DFT results

[HISS] ZrCoGe (space group No. 62), [010] axis strained uniaxially by +2%: calculated band gap = 0.00 eV
[B3LYP] ordered SnSe0.5Te0.5 (space group No. 8), [100] axis strained uniaxially by +0.5%: calculated band gap = 1.17 eV
[LDA] CrS (space group P63/mmc) (remark: not the ground state; doubtful: it relaxed to a cell whose proportions differ from the given one's by over 8%): calculated band gap = 0.00 eV
[HSE06+D3(BJ)] HfW2S8 (space group No. 164): calculated band gap = 1.42 eV
[HISS] BiAs5S2Te7 (space group Cm): calculated band gap = 0.72 eV
[AM05] RuPdSb (space group No. 216): calculated band gap = 0.00 eV
[r2SCAN] TiOF2 (space group No. 15), at the lattice parameters of VOF2: calculated band gap = 2.55 eV [experimental value: unstrained TiOF2 (cubic, Pm-3m): band gap = 2.97 eV (powder, UV-Vis diffuse reflectance)]
[GW (G0W0 from r²SCAN)] ordered GaTe0.5S0.5 (space group No. 160), ε = -3% along [1-100], all other strain components zero: calculated band gap = 1.58 eV
[HSE06] CuAuSn6 (space group No. 148): calculated band gap = 0.00 eV
[HSE06] AgCuHgGeTe4 (space group No. 5), C2 ordering: calculated band gap = 0.00 eV
[HSE06+D3] Xe (space group No. 194), at 4 GPa: calculated band gap = 7.69 eV [experimental value: Xe (solid, Fm-3m) at ambient pressure: band gap = 9.28 eV (exciton absorption spectrum)]
[HSE06] W2Co2Ni3 (space group No. 65): calculated band gap = 0.00 eV
[r2SCAN] Cs6AgAuSe2 (space group No. 187): calculated band gap = 1.94 eV
[HSE06] RbIBr (space group No. 8): calculated band gap = 1.90 eV
[HSE06] Sn5S2Se2Te (space group R3m), -0.8% biaxial strain in the (10-10) plane (remark: doubtful: the cells may differ in a second way, such as a distortion that only some of them made, so their differences needn't come from the stated change): calculated band gap = 0.17 eV
[HSE06] Ba2UCrO6 (space group Fm-3m): calculated band gap = 3.82 eV